Calculated properties

We ran MACE-MPA-0 (machine-learned potential) on YAlCO (R-3m, rhombohedral) and found that its formation energy from the elements is -1.7 eV/atom.

When Zn3STe2 (Cc, monoclinic) is calculated with DFT-r2SCAN, the formation energy from the elements is -0.7 eV/atom.

We ran PET-OMat-S (machine-learned potential) on intermetallic YZrCo2 (P4/mmm, tetragonal) and found that its formation energy from the elements is -0.3 eV/atom.

When MgSn2As2 (R-3m) is calculated with rVV10, the formation energy from the elements is -0.2 eV/atom.

We ran r²SCAN+D3(BJ) on TaMoW2Se8 (Pmm2) and found that its formation energy from the elements is -0.7 eV/atom.

We ran DFT-PBEsol on Ba2SnSiS6 (C2, monoclinic) and found that its formation energy from the elements is -1.2 eV/atom.

We ran PET-OMat-S (machine-learned potential) on Co2FeSi (cobalt iron silicide) (Pm-3m, cubic) and found that its formation energy from the elements is -0.3 eV/atom. Experiment gives Co2FeSi (Fm-3m) a formation enthalpy of -154 kJ/mol, or -0.398 eV/atom (powder, 298 K, high-temperature direct synthesis calorimetry).

We ran DFT-r2SCAN on Ca2Al3GaB4O14 (R3) and found that its formation energy from the elements is -3.0 eV/atom.

When ordered MgSe0.5Te0.5 (P4/mmm, tetragonal) is calculated with mBEEF, the formation energy from the elements is -1.1 eV/atom.

When FeRu2B3 (iron ruthenium boride) (R32, rhombohedral) is calculated with rVV10, the formation energy from the elements is -0.2 eV/atom.

We ran DFT-r2SCAN on Ta4Mo3Ir (Pmmm) and found that its formation energy from the elements is -0.4 eV/atom.

When La3Ga6Si5Ge (R3, rhombohedral) is calculated with BEEF-vdW (remark: doubtful: it includes the strain energy of another functional's geometry), the formation energy from the elements is -0.3 eV/atom.